Computed values

[PET-OMat-S (machine-learned potential)] Ta2AlC3 in Cmcm (remark: without LO-TO splitting): highest-frequency Γ mode without LO–TO splitting = 700 1/cm
[vdW-DF-cx] InCuAgIr in Pmmm (remark: without LO-TO splitting): highest-frequency Γ mode without LO–TO splitting = 215 1/cm
[MACE-MPA-0 (machine-learned potential)] AlB2-type HfB2 in P6/mmm, -0.8% uniaxial strain along [0001] (remark: without LO-TO splitting): highest-frequency Γ mode without LO–TO splitting = 717 1/cm
[PBEsol] Al2GaBSb4 in Pmm2 (remark: without LO-TO splitting): highest-frequency Γ mode without LO–TO splitting = 480 1/cm
[PET-OMat-S (machine-learned potential)] SnSi2GeO8 in C2 (remark: without LO-TO splitting): highest-frequency Γ mode without LO–TO splitting = 1060 1/cm
[MACE-MPA-0 (machine-learned potential)] theta-TaN in P-6m2, -1% biaxial strain in the (0001) plane (remark: without LO-TO splitting): highest-frequency Γ mode without LO–TO splitting = 467 1/cm
[PBE] ZrN in P6_3/mmc (remark: without LO-TO splitting): highest-frequency Γ mode without LO–TO splitting = 634 1/cm
[rigid-ion Morse (force field)] TiZrO4 in P-4m2, pressure: 5 GPa (remark: without LO-TO splitting): highest-frequency Γ mode without LO–TO splitting = 931 1/cm [experimental value: TiZrO4 (zirconium titanate, Zr/Ti disordered, Pbcn) at ambient pressure: highest zone-centre phonon 790 cm⁻¹ (powder, Raman spectroscopy)]
[GFN1-xTB (tight binding)] B4PN3 in P-43m (remark: without LO-TO splitting): highest-frequency Γ mode without LO–TO splitting = 1081 1/cm
[PBE] trigonal Te in P3_121, -2.25% strain applied along the [11-20] axis (remark: without LO-TO splitting): highest-frequency Γ mode without LO–TO splitting = 129 1/cm [experimental value: unstrained Te (P3221): highest zone-centre phonon 142 cm⁻¹ (Raman)]
[r2SCAN] AgLiBaGeSe4 in I-4, +2% strain applied along the [001] axis (remark: without LO-TO splitting): highest-frequency Γ mode without LO–TO splitting = 315 1/cm
[PBEsol] PdCs2C2 in P-3m1 (remark: without LO-TO splitting): highest-frequency Γ mode without LO–TO splitting = 1843 1/cm [experimental value: highest zone-centre phonon 1841 cm⁻¹ (powder, Raman)]